Calculated properties

MnP (Pnma), (100) surface, 5.2 Å film
functional: r²SCAN
vacuum work function: 4.85 eV

hexagonal intermetallic NbCu(11-20) (P63/mmc), 4.0-Å-thick slab
functional: MACE-MPA-0 (machine-learned potential)
surface energy γ: 1.02 J/m^2

α-MoB2
functional: r2SCAN+rVV10
DOS near EF (about ±0.4 eV): 0.481 states/eV per atom

NbS2 (P63/mmc)
functional: PBE+D3(BJ)
remark: doubtful
DOS near EF (about ±0.4 eV): 0.679 states/eV per atom

monoclinic PtNiGeSi(010) (P21/m), 3.5-Å-thick slab
functional: r²SCAN
remark: doubtful: it includes the strain energy of another functional's geometry
surface energy γ: 1.17 J/m^2

Mg2CdZn3O6 (R3)
functional: SevenNet-0 (machine-learned potential)
transverse wave speed cT in a polycrystalline solid: 2.797 km s⁻¹
θD from the mean sound velocity: 398.3 K

B2 NiAl(110) (Pm-3m), 6.1-Å-thick slab
functional: PBEsol
vacuum work function: 4.80 eV
lab value: work function 4.81 eV (CsCl structure (B2), (110) face, photoemission low-energy cutoff)

hexagonal ZrNbN2 (zirconium niobium nitride) (P-6m2), (11-20) surface plane, 6.1-Å-thick slab
functional: PBE
vacuum work function: 3.74 eV

zincblende AlAs(110), 22.3-Å-thick slab
functional: PBEsol
EA: 4.43 eV
lab value: AlAs (F-43m): electron affinity 3.5 eV (300 K)

InGa2P2Sb (P3m1), (11-20) surface, 8.1 Å film
functional: revPBE
remark: doubtful: it includes the strain energy of another functional's geometry
surface energy γ: 0.22 J/m^2

rhombohedral Y2Pt2BiSb (yttrium platinum bismuth antimonide) (R3m)
functional: PET-OMat-S (machine-learned potential)
GH: 46.62 GPa
Young's modulus E in the Hill approximation: 120.0 GPa
elastic modulus C11: 157.7 GPa
elastic modulus C12: 63.33 GPa
elastic modulus C13: 61.00 GPa
elastic modulus C33: 159.5 GPa

CsMn2P2 (I4/mmm), (101) surface, 3.6 Å film
functional: revPBE
remark: doubtful
DOS near EF (about ±0.2 eV): 0.291 states/eV per atom
spin polarisation in the vicinity of the Fermi level: -37.93 %

monoclinic ordered Al0.4In0.4Ga0.2P (Pm)
functional: PBE
density ρ: 3.679 g/cc
mean nearest-neighbour distance: 2.423 angstrom
cell parameter a: 6.959 angstrom
unit-cell parameter b: 4.017 angstrom
cell length c: 16.58 angstrom
interaxial angle β in the conventional cell: 98.10 deg

cubic Mn6MgInC2 (manganese magnesium indium carbide) (Fm-3m)
functional: LDA
net magnetization: 0.92 μB/atom

Li3Cl2I (I4/mmm), (100) surface, 5.8 Å film
functional: LDA
remark: doubtful: the cell's symmetry or starting geometry may have kept it from a lower structure
EA: 2.34 eV

wurtzite AlN (P63mc), (10-10) surface, 8.1 Å film
functional: HSE06@PBE
ionization energy: 6.56 eV
lab value: AlN (P63mc): ionisation energy 9.5 eV (air-exposed epitaxial film, unchanged after sputter and anneal, synchrotron ARUPS)